Calculated properties

According to DFT (r2SCAN), Pr2(CN2)3 in C2/m has a heat of formation of -0.9 eV per atom.
According to hybrid DFT (HSE06), CaCd(OH)4 in Pm has a theoretical direct gap Eg^dir of 4.66 eV.
At the r²SCAN+rVV10 level, geversite (platinum diantimonide) shows a net spin moment of 0.0 μ_B/atom.
At the r²SCAN+U level, CuCoF6 in P21/c shows a largest local moment of 3.08 Bohr magnetons and a saturation magnetization of 0.00 T.
At the r²SCAN+rVV10 level, IrSBr5 in Cc shows a theoretical energy gap of 2.0 eV.
According to DFT (PBE), NiAs-type chromium monotelluride has an average volume per atom of 23 Å³ per atom. When it is measured, the volume is 21.31 Å³/atom (diffraction).
At the DFT (r2SCAN) level, K2Cu3O4 in C2/m shows a heat of formation of -1.0 eV per atom.
According to DD-RSH-CAM with spin-orbit coupling, Cs2CaH4 in I4/mmm has a theoretical energy gap of 5.6 eV.
According to r²SCAN+U, Cs2Co2O5 in C2/c has a largest local moment of 2.75 Bohr magnetons, a saturation magnetization of 0.00 T and a FM stabilisation energy against the most favourable competing order of -425 meV per magnetic atom.
At the DFT (r2SCAN) level, Sr3NiRu2O9 in C2/c shows a largest local moment of 1.68 Bohr magnetons, a saturation magnetization of 0.00 T and a FM stabilisation energy against the most favourable competing order of -49 meV per magnetic atom.
According to DFT (r2SCAN), AlSi2P5 in Cmc21 has a density ρ of 2.95 g/cm3, a formation energy with respect to competing phases of 136 meV/atom, a cohesive energy of 3.90 eV per atom and a total density of states (TDOS) at EF of 0.06 per eV per atom.
According to r²SCAN+U, FeTcO3 in Pnma has a density ρ of 6.35 g/cm3 and a formation energy with respect to competing phases of 37 meV/atom.